tetragonal RhPdZn2 (P4/mmm, tetragonal) by DFT-PBEsol -> atomic volume 13 Å³/atom
tetragonal RbCsMgBrCl3 (I4mm, tetragonal), biaxial ε∥ = +3%, (001) plane by PET-OMAD-S (machine-learned potential) -> atomic volume 32 Å³/atom
tetragonal AgAlS2 (P-4m2, tetragonal), at a pressure of 0.5 GPa by rev-vdW-DF2 -> atomic volume 21 Å³/atom [expt.: AgAlS2 (P3m1) at ambient pressure: volume = 18.14 Å³/atom (diffraction)]
orthorhombic Cu2SnS3 (Imm2, orthorhombic), at a pressure of 6 GPa by BEEF-vdW -> atomic volume 19 Å³/atom [expt.: Cu2SnS3 (Cc) at ambient pressure: volume = 20.06 Å³/atom (293 K, diffraction)]
tetragonal K2SeO4 (I4/mmm, tetragonal) by DFT-r2SCAN -> atomic volume 14 Å³/atom [expt.: K2SeO4 (Pnma): volume = 17.19 Å³/atom (diffraction)]
tetragonal Ta2AgCu5 (P4/mmm, tetragonal) by SevenNet-0 (machine-learned potential) -> atomic volume 14 Å³/atom
MgPb2S3 (Immm) by BLYP -> atomic volume 26 Å³/atom
tetragonal ZrAl2Mn3 (P4/mmm, tetragonal) by DFT-PBEsol (remark: doubtful: it relaxed to a cell whose proportions differ from the given one's by over 8%) -> atomic volume 14 Å³/atom
tetragonal Cs2Ca2SbBi (P4mm, tetragonal) by DFT-r2SCAN -> atomic volume 45 Å³/atom
SiC (I212121), at 5 GPa by DFT-PBEsol -> atomic volume 11 Å³/atom [expt.: SiC (27-layer polytype, R3m) at ambient pressure: volume = 10.34 Å³/atom (diffraction)]
tetragonal ordered MgS0.5Se0.5 (P-4m2, tetragonal) by DFT-r2SCAN -> atomic volume 25 Å³/atom
NiWO4 (P2/c) by BEEF-vdW (remark: not the ground state) -> atomic volume 11 Å³/atom [expt.: volume = 10.65 Å³/atom (diffraction)]
orthorhombic SnSi2Ge3 (Imm2, orthorhombic) by DFT-PBEsol -> atomic volume 23 Å³/atom
trigonal In5AlN5As (P3m1, trigonal) by DFT-r2SCAN -> atomic volume 16 Å³/atom
Ba2Ag (Amm2) by DFT-r2SCAN -> atomic volume 47 Å³/atom
cubic TaNbMoPd (F-43m, cubic) by WC -> atomic volume 16 Å³/atom
MgAl2GeN4 (I-42m) by DFT-PBEsol -> atomic volume 11 Å³/atom
hexagonal SrAu2Al3 (P6/mmm, hexagonal) by DFT-PBEsol -> atomic volume 20 Å³/atom
TiW3CN3 (P-6m2) by BEEF-vdW -> atomic volume 10 Å³/atom
monoclinic Fe2NiB2 (P2/m, monoclinic) by r2SCAN+rVV10 -> atomic volume 9 Å³/atom
orthorhombic perovskite BaPbO3 by DFT-r2SCAN -> atomic volume 16 Å³/atom [expt.: volume = 15.44 Å³/atom (diffraction)]
trigonal Mg3ZnSn2O8 (P-3m1, trigonal) by DFT-r2SCAN -> atomic volume 12 Å³/atom
anatase TiO2 (I41/amd) by DFT-r2SCAN -> atomic volume 11 Å³/atom [expt.: volume = 12.01 Å³/atom (diffraction)]
Nb2Pd (P4/nmm) by PET-OMAD-S (machine-learned potential) -> atomic volume 17 Å³/atom